{"formula": "LaLuAl2O6", "sg": "Pmma, No. 51", "case": "Pmma ordered phase, 67% dissimilar pairs", "xc": "PBE+D3(BJ)", "mean electron effective mass [m_e]": 0.83}
{"formula": "BaNiS2", "sg": "P4/nmm", "xc": "PBE", "volume [Å³/atom]": 22, "experiment": "volume = 21.82 Å³/atom (diffraction)"}
{"formula": "NbMoS4", "sg": "P-6m2, No. 187", "xc": "rVV10", "formation energy [eV/atom]": -1.1}
{"formula": "GeSSe", "case": "two-dimensional (2D) nanosheet", "xc": "r²SCAN", "remark": "doubtful", "electron affinity [eV]": 5.9}
{"formula": "Ga6AlP2As5", "sg": "R3m, No. 160", "case": "uniaxial [0001] strain of -1%", "xc": "r²SCAN", "volume [Å³/atom]": 22}
{"formula": "YGa2", "sg": "P6/mmm, No. 191", "case": "uniaxial [0001] strain of -3%", "xc": "LAK", "volume [Å³/atom]": 21, "experiment": "unstrained YGa2 (P6/mmm): volume = 21.05 Å³/atom (diffraction)"}
{"formula": "Cs2PtI6", "sg": "Fm-3m, No. 225", "case": "biaxially strained by +1.6% in the (111) plane", "xc": "PBEsol", "volume [Å³/atom]": 41, "experiment": "unstrained Cs2PtI6 (Fm-3m): volume = 40.73 Å³/atom (diffraction)"}
{"formula": "cubic BaTiO3", "case": "biaxially strained by +2% in the (001) plane", "xc": "PBEsol+U", "calculated smallest direct gap [eV]": 2.123, "experiment": "unstrained BaTiO3 (Pm-3m): band gap = 3.41 eV (thermal gap from high-temperature equilibrium conductivity (above 600 C), conductivity minimum vs PO2)"}